Computed values

TiSi3C4 in P3m1 / GFN1-xTB (tight binding) / Debye temperature derived from elastic moduli: 768.3 K
SnSi4Ge5 in Imm2 / MACE-MPA-0 (machine-learned potential) / Debye temperature derived from elastic moduli: 333.6 K
delta′-NbN in P63/mmc / SevenNet-0 (machine-learned potential) / Debye temperature derived from elastic moduli: 623.0 K [experiment: NbN (phase not stated): Debye temperature 309 K]
L21 Co₂MnSi / DFT-r2SCAN / Debye temperature derived from elastic moduli: 612.1 K [experiment: Debye temperature 520 K (calorimetric, low-temperature specific heat)]
Al₇P₆As in Cm, #8 / PET-MAD-S 1.6 (machine-learned potential) / Debye temperature derived from elastic moduli: 512.7 K
Co2Cd2N in Cmmm / PET-OMat-S (machine-learned potential) (remark: not the ground state) / Debye temperature derived from elastic moduli: 237.9 K
In₄NPAs₂ in Cm, #8 / PET-OMAD-S (machine-learned potential) / Debye temperature derived from elastic moduli: 256.5 K
ordered Ba₀.₅Sr₀.₅HfO₃ in P4/mmm, #123 / DFT-PBE / Debye temperature derived from elastic moduli: 485.5 K
InLu₂N₃ in Immm, #71 / DFT-PBE / Debye temperature derived from elastic moduli: 449.4 K
ordered In₀.₇₅Sc₀.₂₅N in P3m1, #156, in the In₃AlN₄ lattice / DFT-r2SCAN / Debye temperature derived from elastic moduli: 378.9 K
MoTiN₂ in P6̄m2, #187 / DFT-PBEsol / Debye temperature derived from elastic moduli: 858.1 K
Sn3SiO8 in R-3 / DFT-PBE / Debye temperature derived from elastic moduli: 592.6 K
In₃PAs₂ in Pmm2, #25 / GFN1-xTB (tight binding) / Debye temperature derived from elastic moduli: 195.9 K
WTiN in P3m1, #156 / DFT-PBEsol / Debye temperature derived from elastic moduli: 515.2 K
Cu₂HOI in Pnma, #62 / DFT-PBEsol / Debye temperature derived from elastic moduli: 193.4 K
Al₃PAsSb in P3m1, #156 / DFT-r2SCAN / Debye temperature derived from elastic moduli: 392.2 K